Computed values

CNi8O (No. 123) was studied in PBEsol, where its maximum site-projected spin moment equals 0.642 Bohr magnetons.

The (110) face of rokühnite (Cl2FeH4O2) (17.3 Å film) was studied in PBE, where its maximum site-projected spin moment equals 3.570 Bohr magnetons.

EuF2(111) (No. 225) (10.0 Å film) was studied in PBEsol, where its maximum site-projected spin moment equals 6.663 Bohr magnetons.

Within r2SCAN+rVV10, hexagonal Gd2O3 (P-3m1) is found to have a maximum site-projected spin moment of 6.751 Bohr magnetons.

CrKS2 (No. 166) was studied in LDA, where its maximum site-projected spin moment equals 2.893 Bohr magnetons. In experiments on it, the ordered moment is 3.04 μB (for Cr, by neutron scattering).

CoNiO3 (No. 161) was studied in PBEsol, where its maximum site-projected spin moment equals 0.706 Bohr magnetons.

Within r2SCAN+rVV10, CoRu (P4/mmm) (remark: doubtful) is found to have a maximum site-projected spin moment of 1.300 Bohr magnetons.

CdNiO2 (R-3m) was studied in PBEsol, where its maximum site-projected spin moment equals 1.459 Bohr magnetons.

Ge substituting for In (site 1 of 2) in AgCuIn2Te4 (I-4) (1 in 8) was studied in HSE06, where its maximum site-projected spin moment equals 0.080 Bohr magnetons.

The (100) surface of LiLaVO4 (P4/nmm) (7.6 Å film) was studied in HSE03, where its maximum site-projected spin moment equals 0.735 Bohr magnetons.

Within PBE, L12 FePd3(111) (4.4 Å film) is found to have a maximum site-projected spin moment of 3.407 Bohr magnetons.

ClHf4S5Se2 (No. 156) (far pair) was studied in LDA, where its maximum site-projected spin moment equals 0.001 Bohr magnetons.

Within optB88-vdW, MnS (No. 166) is found to have a maximum site-projected spin moment of 4.271 Bohr magnetons. In experiments on MnS (α, Fm-3m), the ordered moment is 5 μB (for Mn, 4.2 K).

MnO3Sr (No. 194) was studied in LDA+U (remark: not the ground state), where its maximum site-projected spin moment equals 2.935 Bohr magnetons. When MnO3Sr (cubic, Pm-3m) is measured, the ordered moment is 2.6 μB (for Mn, 77 K).

Within PBE, 1T-Li2MnO2(0001) (10.5 Å film) is found to have a maximum site-projected spin moment of 4.374 Bohr magnetons.

CdCuHfO6Sn (No. 146) was studied in HSE06, where its maximum site-projected spin moment equals 0.673 Bohr magnetons.